Simulation summary

compound	space group	experiment	method	remark	result
Zr₅Ge₃	P6₃/mcm, #193	a = 7.99 Å (Mn5Si3 type, at 31.2% Ge)	SCAN	-	lattice constant a 8.065 Å; lattice constant c 5.599 Å
Li₂SO₄·H₂O	P2₁, #4	formation enthalpy -1.799 eV/atom (298.15 K, National Bureau of Standards evaluation of thermochemical measurements)	HSE06 hybrid DFT	-	formation energy -1.71 eV per atom
InVO4	Cmcm	-	r2SCAN+D3	-	calculated least direct gap 3.60 eV
CdI2-type titanium dichloride	-	-	r2SCAN meta-GGA	-	volume 23.1 Å³ per atom
copper sulphate	Pnma, #62	formation enthalpy -184.36 kcal/mol (chalcocyanite)	SCAN	-	formation energy -1.27 eV per atom
iron pyroborate	P1̄, #2	-	DFT (PBEsol)	-	volume 9.4 Å³ per atom
Sr2Co2O5	Ima2	-	r2SCAN meta-GGA	-	calculated least direct gap 0.63 eV
molybdenum diiodide	Cmce, #64	volume 34.64 Å³/atom (diffraction)	r2SCAN+D3	-	volume 35.2 Å³ per atom
erbium orthophosphate	I4₁/amd, #141	-	revPBE+D3	the highest polar mode's	TO phonon at Γ 1032 cm⁻¹
Co₂FeSi	Fm3̄m, #225	ordered moment 1.2 μB (L2_1 full Heusler, for Co, 300 K, XMCD at L2), ordered moment 2.6 μB (L2_1 full Heusler, for Fe, 300 K, XMCD at L2)	RPBE	-	spin moment of Co 1.41 μB; spin moment of Fe 2.87 μB
rutile-type nickel difluoride	-	band gap 9.0 eV	r2SCAN meta-GGA	-	calculated band gap 3.03 eV
pyrochlore La2Hf2O7	Fd-3m	-	MS2	-	calculated least direct gap 4.64 eV
rock-salt europium(II) telluride	-	formation enthalpy -389.9 kJ/mol, or -2.021 eV/atom (rock-salt, 298 K)	HSE06+D3	-	formation energy -1.99 eV per atom
cubic BaSnO3	Pm-3m	bulk modulus 146 GPa (cubic, ceramic)	r2SCAN meta-GGA	-	bulk modulus 158 GPa
hausmannite (trimanganese tetroxide)	-	bulk modulus 137 GPa (hausmannite, powder, isothermal, K' assumed 4, diamond anvil cell XRD)	PBE0, Reuss's bound, as under hydrostatic pressure	-	bulk modulus 137 GPa
ErVO4	I41/amd	C11 256.6 GPa (Brillouin scattering), C12 53 GPa (Brillouin scattering), C13 79 GPa (Brillouin scattering)	vdW-DF3-opt2	-	isotropic shear modulus 54.4 GPa; isotropic Young's modulus 145 GPa; isotropic Poisson's ratio 0.333; elastic constant C11 267 GPa; elastic constant C12 54.1 GPa; elastic constant C13 88.9 GPa
rock-salt zirconium monocarbide	-	a = 4.683 Å (NaCl type, 296 K)	r2SCANh	-	lattice constant a 4.706 Å
BIBO (BiBO)	-	bulk modulus 38 GPa (high-pressure powder XRD)	r2SCAN meta-GGA	-	bulk modulus 52 GPa
BaPd(IO3)4	P1	-	r2SCAN+D3	-	lattice constant a 5.722 Å; lattice constant b 7.296 Å; lattice constant c 8.045 Å; cell angle α 105.50 degrees; cell angle β 93.82 degrees; cell angle γ 112.54 degrees
rock-salt gadolinium mononitride	-	a = 4.974 Å	DFT (PBEsol)	-	lattice constant a 4.925 Å
defect chalcopyrite zinc gallium selenide	-	a = 5.496, c = 10.99 Å (thiogallate)	r2SCAN0	-	lattice constant a 5.558 Å; lattice constant c 10.878 Å
Pb₅S₂I₆	C2/m, #12	volume 35.26 Å³/atom (diffraction)	vdW-DF-cx	-	volume 34.9 Å³ per atom
neodymium sesquitelluride	Pnma, #62	Nd2Te3 (phase not stated): formation enthalpy -190 kcal/mol (298 K)	vdW-DF2	-	formation energy -1.47 eV per atom
cubic scandium(III) oxide	Ia3̄, #206	-	r2SCAN+D3	-	elastic constant C33 291 GPa; elastic constant C44 93.8 GPa; elastic constant C66 93.8 GPa